{"formula": "Bi4MnS7", "sg": "C2/m", "xc": "r2SCAN", "volume [Å³/atom]": 25, "expt.": "volume = 24.44 Å³/atom (293 K, diffraction)"}
{"formula": "BiIMgO2", "sg": "P4mm", "xc": "r2SCAN+rVV10", "ρ_calc [g/cm3]": 6.29, "ΔE vs. competing phases [meV/atom]": 106, "cohesion energy [eV/atom]": 4.07}
{"formula": "NbO4Si", "sg": "I4_1/amd", "xc": "PBE", "ΔEf [eV/atom]": -2.5}
{"formula": "Cs2P2Pt", "sg": "Cmcm", "xc": "HSE06", "calculated Eg (direct) [eV]": 1.71}
{"formula": "ordered PdIn0.5Ga0.5", "sg": "Fm-3m", "xc": "r2SCAN", "volume [Å³/atom]": 16}
{"formula": "Ge4Ni4Np3", "sg": "Immm", "xc": "r2SCAN", "ρ_calc [g/cm3]": 10.87, "cohesion energy [eV/atom]": 4.86, "density of states at the Fermi level [per eV per atom]": 0.78}
{"formula": "PbS4SnTl2", "sg": "I-42m", "xc": "r2SCAN+rVV10", "ΔEf [eV/atom]": -0.5}
{"formula": "YbPt5P", "sg": "P4/mmm", "xc": "r2SCAN", "ρ_calc [g/cm3]": 17.34, "cohesion energy [eV/atom]": 5.63, "density of states at the Fermi level [per eV per atom]": 0.76}
{"formula": "MnO", "sg": "P-43m", "xc": "r2SCAN+U, by a search for non-collinear orders", "M_tot (noncollinear) [μB per formula unit]": 2.50}
{"formula": "chalcopyrite AgAlS2", "xc": "r2SCAN", "clamped-ion permittivity ε∞ computed with the r2SCAN functional": 5.25}
{"formula": "A15 SbV3", "sg": "Pm-3n", "xc": "r2SCAN", "ΔEf [eV/atom]": -0.3}
{"formula": "CeCo4Ga", "sg": "P-6m2", "xc": "r2SCAN", "volume [Å³/atom]": 14}
{"formula": "elpasolite F6InK2Na", "xc": "PBE0", "calculated band gap Eg [eV]": 8.4}
{"formula": "CoCsCuF7", "sg": "Pc", "xc": "r2SCAN+U", "largest site-resolved magnetic moment [μ_B]": 3.08, "saturation magnetic polarisation Js [T]": 0.00}
{"formula": "Br3MoSe", "sg": "C2/m", "xc": "r2SCAN+rVV10", "ρ_calc [g/cm3]": 5.24, "ΔE vs. competing phases [meV/atom]": 31, "cohesion energy [eV/atom]": 3.23}
{"formula": "BH5Na2", "sg": "Pc", "xc": "r2SCAN", "bulk elastic modulus [GPa]": 13}
{"formula": "Mn16Nb6Si7", "sg": "Fm-3m", "xc": "r2SCAN", "ρ_calc [g/cm3]": 7.01, "ΔE vs. competing phases [meV/atom]": 112, "cohesion energy [eV/atom]": 4.54, "density of states at the Fermi level [per eV per atom]": 0.54}
{"formula": "Ag4O9Y4", "sg": "R3m", "xc": "r2SCAN", "magnetic moment per atom [μB/atom]": 0.0}
{"formula": "BaBeFO4P", "sg": "Cc", "xc": "r2SCAN", "ΔEf [eV/atom]": -3.2}
{"formula": "pyrite-type Se2Zn", "sg": "Pa-3", "xc": "PBE", "volume [Å³/atom]": 21}
{"formula": "Tl4HgTeSe2", "sg": "Ibam", "xc": "r2SCAN+rVV10", "volume [Å³/atom]": 30}
{"formula": "CCl4OPt2", "sg": "P-1", "xc": "r2SCAN+D4", "ρ_calc [g/cm3]": 5.12, "ΔE vs. competing phases [meV/atom]": 55}
{"formula": "I6PrTl", "sg": "P2/m", "xc": "r2SCAN+rVV10", "volume [Å³/atom]": 45}
{"formula": "F5FeNi", "sg": "C2", "xc": "r2SCAN+U", "magnetic moment per atom [μB/atom]": 0.0}
{"formula": "Ti3RhB4", "sg": "Pmmm", "xc": "PBE", "modulus of rigidity [GPa]": 184.2}
{"formula": "Ba9Cr8O30Si4", "sg": "R32", "xc": "r2SCAN+U", "ΔEf [eV/atom]": -2.8}
{"formula": "CmBO3", "sg": "Pnma", "xc": "PBE+U", "clamped-ion dielectric permittivity ε(∞)": 3.92, "frequency of the lowest Γ-point optical mode [cm⁻¹]": -28, "wavenumber of the highest vibrational mode at the Brillouin zone center with TO–LO splitting [cm⁻¹]": 1365}
{"formula": "C12N8S2", "sg": "C2/m", "xc": "r2SCAN+D4", "volume [Å³/atom]": 14}
{"formula": "Fe6NNi2", "sg": "I4/mmm", "xc": "PBE", "largest site-resolved magnetic moment [μ_B]": 2.29, "saturation magnetic polarisation Js [T]": 1.81, "Fermi-level spin polarization magnitude [%]": 52, "energy of the lowest non-ferromagnetic order relative to the ferromagnetic state [meV per magnetic atom]": 51}
{"formula": "Na4Ba3Bi4", "sg": "Immm", "xc": "r2SCAN+rVV10", "ΔEf [eV/atom]": -0.9}
{"formula": "LaGd2Au2", "sg": "Pbam", "xc": "r2SCAN", "bulk elastic modulus [GPa]": 63}
{"formula": "heterosite FeO4P", "case": "metal: Li", "xc": "r2SCAN+U", "reduction potential vs. Li [V]": 3.57, "specific capacity for the first step of reduction by lithium [mAh/g]": 59}